SevenNet-l3i5 (machine-learned potential) gives Hf₂Zr₂TiS₁₀ (hafnium zirconium titanium sulfide) in R-3m a K_0 of 103 GPa.
PET-OMAD-S (machine-learned potential) gives Ge₅Si₇ in Pmm2 a K_0 of 79 GPa.
SevenNet-l3i5 (machine-learned potential) gives BiSbTe3 in C2 (remark: doubtful: it relaxed to a cell whose proportions differ from the given one's by over 8%) a K_0 of 11 GPa.
optB88-vdW predicts that TaP in P-6m2 (on the lattice of MoP) has a K_0 of 278 GPa. As measured, unstrained TaP (I41md) has a bulk modulus of 225 GPa (synchrotron XRD in a diamond anvil cell).
MACE-MPA-0 (machine-learned potential) gives Ga₂TeS in R-3m a K_0 of 62 GPa.
MACE-MPA-0 (machine-learned potential) gives HfZrSnO6 in P3m1 a K_0 of 242 GPa.
PBE gives Sn4SSeTe2 in P2/m a K_0 of 46 GPa.
PET-OMAD-S (machine-learned potential) gives L12 PdCu3 in Pm-3m a K_0 of 165 GPa.
SevenNet-l3i5 (machine-learned potential) gives the Fe-Co-Pt compound FeCoPt in Imm2 (remark: doubtful: it relaxed to a cell whose proportions differ from the given one's by over 8%) a K_0 of 202 GPa.
PET-OMat-S (machine-learned potential) predicts that the Eu-Ag-In compound Eu₆AgIn in P-6m2 has a K_0 of 19 GPa.
Stillinger-Weber (force field) gives Hg4Te3Se in P-43m a K_0 of 44 GPa.
SevenNet-l3i5 (machine-learned potential) predicts that In2GaAl3N3As3 in Cm has a K_0 of 82 GPa.